First-principles data

GGA-PBEsol predicts that tetragonal MnCo2Ga4 (space group P4/mmm) has an a of 3.990 Å and a lattice parameter c of 5.703 Å.
GGA-PBEsol gives Br substituting for Cl (2-fold site) in KMnCl3 (space group I4/mcm) (1 in 24) a net μ_spin per cell of 0.000 μB and a largest on-site spin moment of 4.307 μB.
When Ta2O5 (C2/c) is measured, a = 12.785, b = 4.854, c = 5.528 Å (X-ray powder diffraction, on the paper's own axes). GGA-PBEsol predicts that B-Ta2O5 (space group C2/c) has an a of 12.82 Å, a b lattice parameter of 4.868 Å and a lattice parameter c of 5.525 Å.
PET-OMat-S (machine-learned potential) gives monoclinic Ga2Al2BP5 (space group Cm) a Voigt–Reuss–Hill shear modulus of 57.20 GPa, a Young's modulus (Voigt–Reuss–Hill average) of 141.3 GPa, a highest phonon frequency at q = 0 for the cell used in the calculation of 652.4 cm^-1, a mixing energy relative to Ga2Al3P5 and Ga2B3P5 in the Cm structure of 53.12 meV/atom, a VRH Poisson's ratio of 0.236 and a Vickers hardness predicted by an empirical model of 8.637 GPa.
HISS gives Ag substituting for Fe in FeSi (space group Pm-3m) (12.5% Ag) a spin polarisation in the vicinity of the Fermi level of -25.84 %, a net μ_spin per cell of 11.43 μB and a largest on-site spin moment of 2.084 μB.
r²SCAN predicts that the (10-10) face of NiAs-type MgSe (10.0 Å film) has a surface formation energy of 0.68 J m-2.
PET-MAD-S 1.6 (machine-learned potential) predicts that a phosphorus dopant on a selenium site (PSe) in rhombohedral RbPt2Se3 (space group R-3m) (1 in 12) has a substitution energy E_sub of 0.62 eV.
r²SCAN predicts that CrRh (space group Cmmm) has a cell volume per atom of 12.6 Å³ per atom.
HSE12s gives tetragonal RhPt (space group I41/amd) an electronic DOS in a window of about ±0.2 eV centered on the Fermi energy of 1.141 states/eV per atom and an average vF of 4.569 10⁵ m/s.
r²SCAN gives a scandium dopant on a titanium site (ScTi) in tetragonal ZrTiIr2Co2Zn2 (space group P-4m2) (1 in 4) (remark: doubtful: the average over energy may be far from the value at the Fermi level itself, and can even change the other way) an electronic DOS in a window of about ±0.4 eV centered on the Fermi energy of 0.287 states/eV per atom.
r²SCAN gives the (100) surface of LuCoO3 perovskite (space group Pnma) (10.8 Å film) an E_vac − E_CBM of 4.73 eV.
SevenNet-0+D3(BJ) (machine-learned potential) predicts that a neutral bromine monovacancy (VBr) in trigonal Li2HfBr6 (space group P-31m) (27-atom cell, from the pure elements) has a ΔEf of 2.49 eV.
PET-OMat-S (machine-learned potential) predicts that Ti substituting for Sc (site 2 of 2) in Sc2Ga2AlN5 (space group R3m) (1 in 8) has a substitution energy E_sub of 0.91 eV.
HSE predicts that a boron dopant on a carbon site (BC) in trigonal TaMoC2 (space group P-3m1) (1 in 18) has an electronic DOS in a window of about ±0.4 eV centered on the Fermi energy of 0.427 states/eV per atom.
r²SCAN+D3(BJ) gives a bismuth dopant on a sulfur site (BiS) (site 3 of 4) in orthorhombic Nb2MoReS8 (space group Imm2) (1 in 16) (remark: doubtful: the average over energy may be far from the value at the Fermi level itself, and can even change the other way) an electronic DOS in a window of about ±0.4 eV centered on the Fermi energy of 0.490 states/eV per atom.
r²SCAN+rVV10 gives a lead dopant on an aluminum site (Pb_Al) in cubic Ac2VAlO6 (space group Fm-3m) (1 in 4) (remark: doubtful: the run may have ended in a false, metastable or unconverged electronic or spin state) an electronic DOS in a window of about ±0.4 eV centered on the Fermi energy of 0.312 states/eV per atom and a spin polarisation in the vicinity of the Fermi level of 99.77 %.
r²SCAN predicts that trigonal Mo2PtC (space group P-3m1) has an a of 2.911 Å and a lattice parameter c of 7.057 Å.
HSE predicts that the (010) face of orthorhombic Ba3Pd2Ga2 (space group Immm) (9.8 Å film) has a work function φ of 2.47 eV.
HSE gives the (11-20) face of rhombohedral Al5P2AsSb2 (space group R3m) (8.2 Å film) a surface formation energy of 0.64 J m-2.
r²SCAN gives the (010) surface of InAl2B2As5 (space group Cm) (5.6 Å film) a computed energy band gap of 0.42 eV.
rVV10 gives monoclinic Zr2TiSe3Te3 (space group Cm) an electronic DOS in a window of about ±0.4 eV centered on the Fermi energy of 0.354 states/eV per atom.
SevenNet-0 (machine-learned potential) predicts that orthorhombic MgIn3Ga2O8 (space group Imm2) has a B0 of 137 GPa.
GGA-PBEsol predicts that I substituting for Se (3-fold site) in Sr2GeSe4 (space group Ama2) (1 in 16) has a substitution energy E_sub of 0.53 eV.
HSE gives the (001) face of orthorhombic Nb6Mn5Ru (space group Immm) (12.9 Å film) a computed energy band gap of 0.00 eV.
DFT-LDA gives the (001) face of triclinic SnZnO2 (space group P-1) (13.3 Å film) an ionisation energy of 5.64 eV.
r²SCAN predicts that a chromium dopant on a manganese site (CrMn) in tetragonal SrMnP (space group P4/nmm) (1 in 8) has a substitution energy E_sub of 0.08 eV.
HISS gives the (001) face of tetragonal Sr8Ag (space group I4/mmm) (8.8 Å film) a computed energy band gap of 0.00 eV.
PBEsol+SOC gives orthorhombic CsFeF4 (space group Pbcm) (remark: not the ground state) a largest on-site spin moment of 4.173 μB and a maximum absolute m_orb over all atomic sites of 0.015 μB.
GGA-PBEsol predicts that the (110) face of tetragonal Ti4Ru5Sn (space group P4/mmm) (4.3 Å film) has an electronic DOS in a window of about ±0.2 eV centered on the Fermi energy of 0.994 states/eV per atom.
AM05 gives a neutral tantalum monovacancy (VTa) (next to 8 Ru, 4 Ta and 2 Ti) in tetragonal Ti3Ta2NbRu6 (space group P4mm) (24-atom cell, from the pure elements) (remark: doubtful: it includes the strain energy of another functional's geometry) a ΔEf of 1.79 eV.
WC predicts that In2GaAlTe4 (space group C2) has a directionally averaged hole effective mass (harmonic mean) of 0.580 m0.
HSE predicts that the (010) face of orthorhombic Ta3W2C5 (space group Immm) (8.8 Å film) (remark: doubtful: it includes the strain energy of another functional's geometry) has a surface formation energy of 1.37 J m-2.